gamma-NOTa, uniaxial ε_[001] = -4.5%, ε⊥ = 0 | hybrid DFT (HSE06) | theoretical band-gap energy 3.46 eV; vs lab value: unstrained NOTa (C2/m): optical gap = 2.15 eV (roughly, at an unstated temperature)
B2IrN2NiY2 in P-4m2 | HLE17 | theoretical band-gap energy 0.00 eV
Ca2Pd3Zn in R-3m | r2SCAN+SOC | theoretical band-gap energy 0.00 eV
O4SiTi in I-4, (001)-plane biaxial strain: +3%, cell clamped out of plane | hybrid DFT (HSE06) | theoretical band-gap energy 5.47 eV
BeCu2F8Mg in P-1 | hybrid DFT (HSE06) (remark: doubtful: two programs disagree under PBEsol) | theoretical band-gap energy 4.71 eV
Mg3Se5TeZn3 in P3m1 | hybrid DFT (HSE06) | theoretical band-gap energy 1.73 eV
MnN2Sn in I-42d, lattice fixed to that of ZnSnN2 | PBEsol+DMFT | theoretical band-gap energy 0.49 eV
SnSr4Te5 in I4/mmm, +0.75% strain applied along the [001] axis | r2SCAN+SOC | theoretical band-gap energy 0.91 eV
Pb6SSe5 in C2/m, (100) plane strained biaxially by +0.5% | TPSS | theoretical band-gap energy 0.37 eV
PbS2Se2Zn3 in Pm, lattice fixed to that of HgZn3S2Se2 | HISS | theoretical band-gap energy 1.50 eV
MgCd2C3N6 in C2/m | GLLB-SC | theoretical band-gap energy 4.16 eV
SiS2 in Fdd2 | hybrid DFT (HSE06) | theoretical band-gap energy 4.16 eV
Co3PtSr2 in R-3m | BLYP | theoretical band-gap energy 0.00 eV
Nb6VZn in I4/mmm | DFT (PBEsol) | theoretical band-gap energy 0.00 eV
MgHg2Zn3Te6 in P3m1, -1.2% uniaxial strain along [0001] | BLYP+U (remark: doubtful: the gap is so narrow that the bands may be crossed or inverted) | theoretical band-gap energy 0.06 eV
ordered SrCuSi0.5Ge0.5 in P-6m2 | mBEEF | theoretical band-gap energy 0.00 eV